BaSr3O2I4 [Cm] | MACE-MPA-0 (machine-learned potential) | Hill-averaged shear modulus G_H: 7.92 GPa | polycrystalline Young's modulus (Hill): 21.48 GPa | highest phonon frequency at q = 0 for the cell used in the calculation: 417.9 cm-1 | enthalpy of mixing ΔH_mix from the Ibam end members Sr2OI2 and Ba2OI2: 4.400 meV per atom | ν_VRH: 0.356 | polycrystalline P-wave velocity: 2.777 km/s
TaNbP2 [Pc], (010) surface, 14.1 Å film | PBE (remark: doubtful: it includes the strain energy of another functional's geometry) | γ_surf: 2.32 J m-2
B3PAsSb [P3m1], (11-20) surface, 3.4 Å film | WC | calculated smallest direct gap: 1.421 eV
LaBiAl2O6 [I-42m] | PBE | volume per atom: 11.1 Å3/atom
TiPtSi2 [Pmn21], (100) surface, 8.1 Å film | PW91 | DOS within ~0.2 eV of E_F: 0.483 states/eV per atom
PtAl [P4/mmm], (110) face, 13.7 Å film | PBE | γ_surf: 0.82 J m-2
Al2AsSb [P3m1], neutral As vacancy (site 2 of 3), 48-atom cell, from the pure elements | LDA (remark: doubtful: it includes the strain energy of another functional's geometry) | formation enthalpy: 3.75 eV
IrCoNiAl3 [P4mm], Ge(Al) (next to 6 Al, 4 Ir and 4 Ni), 8.33% Ge | PBEsol | a-axis lattice constant: 2.916 Å | cell length c: 8.624 Å | mean dopant–neighbour distance over the 14 closest atoms: 2.697 Å | volume change per atom: 0.289 %
C49 TiSi2 [Cmcm], (100) face, 5.3 Å film | LDA | vacuum work function: 4.58 eV [lab value: TiSi2 (Fddd): work function = 3.95 eV]
Ga4Se3S [Cm] | r2SCAN+D3(BJ) | volume per atom: 23.8 Å3/atom
Ga4Te3S [P3m1], As(Te) (site 3 of 3), 16.7% As | vdW-DF-C09 (remark: doubtful) | net spin magnetic moment per cell: 0.102 Bohr magnetons | largest atomic spin magnetic moment: 0.069 Bohr magnetons
Al2PbGeI2, sheet | PBEsol (remark: doubtful) | vacuum work function: 4.02 eV
SbBr3 [R-3], Cd(Sb), 1 in 8 | PET-OMat-S+D3(BJ) (machine-learned potential) | substitutional energy: -0.28 eV
CaBr2, slab model of the (001) surface, about 11 Å thick, with Pb for the outermost Ca | LDA | electron affinity χ: 3.47 eV
WC-type TaC, (11-20) face, 7.6 Å film | PET-MAD-S 1.6 (machine-learned potential) | γ_surf: 2.83 J m-2 [lab value: TaC (phase not stated): mean surface energy = 1.29 J/m² (1373 K)]
Sn3Si [P-4m2], V(Sn)^{0} (next to 4 Sn), 32-atom cell | PBE | calculated HOMO-LUMO gap: 0.000 eV
Na8Ti3SnO12 [C2] | r2SCAN+D3(BJ) (remark: doubtful: it includes the strain energy of another functional's geometry) | enthalpy of formation: -2.52 eV/atom
NbGe2 [P6_222] | PBE | DOS within ~0.2 eV of E_F: 0.447 states/eV per atom
Ge4Si [C2/m], (100) face, 5.7 Å film, hydrogen-capped | LDA | z_max − z_min of the non-H nuclei in the slab: 4.498 Å | minimum pair distance r_min (H atoms omitted): 2.370 Å
ScCd3 [P6_3/mmc], W(Sc), 1 in 6 | PBEsol | substitutional energy: 3.55 eV
Nb2PdS6, two-dimensional (2D) nanosheet | PBEsol | mean distance to the closest neighbouring atom: 2.390 Å | thickness d from the bottommost to the topmost atom: 3.662 Å | a-axis lattice constant: 3.226 Å | lattice parameter b: 17.94 Å | mean interatomic distance between niobium and its 7 nearest neighbouring atoms: 2.489 Å
LuTiN2 [P4/mmm] | MACE-MPA-0 (machine-learned potential) | Hill-averaged shear modulus G_H: 158.8 GPa | polycrystalline Young's modulus (Hill): 388.3 GPa | elastic tensor component C11: 429.0 GPa | elastic tensor component C12: 160.4 GPa | elastic tensor component C13: 113.8 GPa | elastic tensor component C33: 462.9 GPa
ScZnAlO4 [R3m], (11-20) face, 4.8 Å film | PBE (remark: doubtful: it includes the strain energy of another functional's geometry) | γ_surf: 1.40 J m-2
MgScGaO4 [Imma], V(Mg)^{0}, 28-atom cell, from the pure elements | SevenNet-l3i5 (machine-learned potential) | formation enthalpy: 8.05 eV
Si5C [Imm2], (100) surface, 5.3 Å film | SCAN | vacuum work function: 5.24 eV
WMoReS6 [Cm], sheet, 2 layers | rev-vdW-DF2 | DOS within ~0.2 eV of E_F: 0.499 states/eV per atom
Cu3Sn [P6_3/mmc], (0001) face, 4.3 Å film | PET-OMat-S (machine-learned potential) | γ_surf: 0.98 J m-2
TaWS4 [Cm], Ta(i)^{0}, 36-atom cell | PBE+D3(BJ) | DOS within ~0.4 eV of E_F: 0.130 states/eV per atom
orthorhombic tridymite (SiO2) [C222_1], (110) face, 13.2 Å film | HSE06@PBE | calculated VBM–CBM gap: 3.47 eV [lab value: bulk SiO2 (amorphous, fused silica): band gap = 9.0 eV (298 K)]
LaAg [Pm-3m] | PW91 | volume per atom: 27.3 Å3/atom [lab value: volume = 26.58 Å³/atom (diffraction)]
KO3Br [R3m], (11-20) surface, 15.1 Å film | PBEsol | VBM depth below vacuum: 6.38 eV
rhombohedral CrCl3 | rev-vdW-DF2 | largest atomic spin magnetic moment: 2.842 Bohr magnetons [lab value: ordered moment = 2.86 μB (single crystal, for Cr, 5.5 K, single-crystal neutron diffraction)]